First-principles data

RPBE run on As2CdSn (R-3m), Zn_Cd, substitution level 1/7 (remark: doubtful: it includes the strain energy of another functional's geometry) finished: ΔE_sub = 0.1 eV
PBEsol run on β′-CuZn finished: average DOS within approximately ±0.4 eV of the Fermi level = 0.244 states/eV per atom
WC run on AlGa2P3(11-20) (P3m1), film thickness 3.8 Å finished: IP = 5.6 eV
PBEsol run on BFeNi(110) (Fmmm), film thickness 3.6 Å finished: average DOS within approximately ±0.2 eV of the Fermi level = 0.957 states/eV per atom, spin polarization near EF = -49.05 %, maximum spin magnetic moment on a single atom = 2.537 Bohr magnetons
PBE0@PBE run on InGaSe2 (P-3m1), sheet, 4 layers finished: electron affinity (EA) = 4.2 eV
r2SCAN run on CoFe2Mn (P4mm) finished: magnetization M = 2.6 μ_B/atom
PBE run on CuAu-I ordered In0.5Ga0.5As, Ge_As, 6.25% Ge doping finished: unit-cell parameter a = 4.211 angstrom, unit cell dimension c = 6.011 angstrom, average distance from the dopant site to its 4 nearest neighbors = 2.551 angstrom, atomic volume change ΔΩ/Ω0 = 0.075 %
PBE run on wurtzite AlAs(11-20) (P6_3mc), film thickness 4.0 Å finished: calculated E_gap = 2.0 eV; vs expt.: bulk AlAs (phase not stated): band gap 2.2 eV (at 0 or 4 K)
AM05 run on MoTaW, slab cut parallel to the (010) plane, roughly 14 angstroms thick, using the ordered phase's crystallographic axes finished: average DOS within approximately ±0.2 eV of the Fermi level = 0.640 states/eV per atom
r2SCAN run on CaAl2Si2-type As2BaCd2(10-11) (P-3m1), film thickness 10.4 Å finished: IP = 4.6 eV
vdW-DF2 run on Ba2NbO6Ti (P4/mmm) finished: average DOS within approximately ±0.4 eV of the Fermi level = 0.219 states/eV per atom
PBE run on As2SrZn2(11-20) (P-3m1), film thickness 6.4 Å finished: electron affinity (EA) = 3.3 eV
WC run on SSeSn, 2D form (remark: doubtful) finished: IP = 6.1 eV
rev-vdW-DF2 run on α-GeSe (Pnma) finished: volume per atom = 24 Å^3/atom; vs expt.: volume 22.91 Å³/atom (diffraction)
PBEsol run on cubic NSc(001), film thickness 13.4 Å finished: mean NN distance = 2.191 angstrom, z_max − z_min of the slab's atomic positions = 11.06 angstrom, minimum nearest-neighbour distance = 2.162 angstrom
PBEsol run on HfTiO4 (P21212), (010) surface, 10.1 Å film finished: IP = 6.8 eV
PBE run on AlTa, slab cut parallel to the (110) plane, parent-cubic {100} orientation, thickness of about 12 Å, with replacement of the outermost aluminum by cobalt finished: work function Φ = 4.1 eV
PET-OMat-S (machine-learned potential) run on defect chalcopyrite Ga2HgSe4 (I-4), Se_Ga (q = 0) (site 2 of 2), 35-atom host supercell, chemical potentials taken from the elemental phases finished: defect formation enthalpy ΔHf = 3.1 eV
optB88-vdW run on Na5Cl4Br (R-3m), neutral Cl vacancy (site 1 of 2), 30-atom cell, from the pure elements (remark: doubtful: it includes the strain energy of another functional's geometry) finished: defect formation enthalpy ΔHf = 5.0 eV
PBEsol run on B1 HRb(110), film thickness 12.6 Å finished: surface energy = 0.3 J m⁻²
r2SCAN run on MgO6V2 (C2/m), v_O (q = 0) (3-fold site), 27-site supercell finished: calculated largest energy gap near the Fermi level = 2.303 eV, calculated ε(lowest unoccupied) − ε(highest occupied) = 0.166 eV
PBE run on zinc-blende CdTe(110) (F-43m), film thickness 7.0 Å finished: IP = 5.3 eV; vs expt.: ionisation energy 5.78 eV ((110) face, photothreshold)
r2SCAN+rVV10 run on ordered Hf0.5Zr0.5O2 (Pmmn), Ta_Zr, substitution level 1/8 finished: total spin moment ms of the cell = 1 Bohr magnetons, maximum spin magnetic moment on a single atom = 0.373 Bohr magnetons
PET-OMat-S (machine-learned potential) run on Cd4HgSSe4(11-20) (R3m), film thickness 6.4 Å finished: surface energy = 0.3 J m⁻²